Relaxed structures from a DFT study of interstitial Zn in Te (P3121)

They can include metastable forms and reference structures, such as a clean host or a free molecule. Learned potentials proposed many of the starting structures, and made any amorphous part.

A periodic cell (Te54Zn), relaxed in HSE06:
55
Lattice="-13.4167 0 0 -6.7084 -11.6192 0 -6.7084 3.8731 11.8911" pbc="T T T"
Te -4.993 -1.072 0.007
Te -7.805 -7.723 1.814
Te -12.197 0.062 1.841
Te -16.692 -7.734 1.931
Te -10.184 -3.813 1.939
Te -7.706 0.003 1.947
Te -12.298 -7.719 2.033
Te -5.572 -3.92 1.951
Te -14.554 -3.841 1.96
Te -3.283 -0.029 2.002
Zn -9.698 -6.297 2.806
Te -13.9 1.184 3.811
Te -18.425 -6.731 3.893
Te -14.065 -6.66 3.938
Te -7.28 -2.943 3.924
Te -16.265 -2.842 3.925
Te -11.901 -2.492 3.862
Te -9.463 1.043 3.862
Te -4.935 0.977 3.998
Te -10.236 -6.78 5.242
Te -13.914 -0.901 5.838
Te -18.36 -8.782 5.902
Te -14.049 -8.74 5.917
Te -16.24 -4.898 5.932
Te -12.071 -4.421 5.907
Te -9.505 -0.99 5.89
Te -20.695 -4.965 5.988
Te -18.504 -1.139 5.972
Te -22.509 -9.158 6.053
Te -10.116 -3.763 7.841
Te -20.926 -7.813 7.947
Te -16.664 -7.747 7.906
Te -12.322 -7.725 7.877
Te -18.935 -3.919 7.909
Te -14.572 -3.792 7.942
Te -12.193 0.007 7.886
Te -7.792 0.003 7.887
Te -16.818 -0.262 8.014
Te -22.751 -6.759 9.795
Te -20.699 -2.872 9.834
Te -18.368 -6.751 9.883
Te -13.977 -6.724 9.858
Te -16.327 -2.951 9.931
Te -11.728 -2.823 9.888
Te -18.489 0.962 9.868
Te -13.897 0.98 9.867
Te -9.5 1.015 9.856
Te -25.042 -4.953 11.815
Te -7.273 2.843 11.826
Te -16.074 2.884 11.81
Te -16.243 -5.038 11.857
Te -20.649 -4.893 11.862
Te -13.991 -1.099 11.862
Te -9.537 -1.051 11.864
Te -18.636 -1.043 11.865
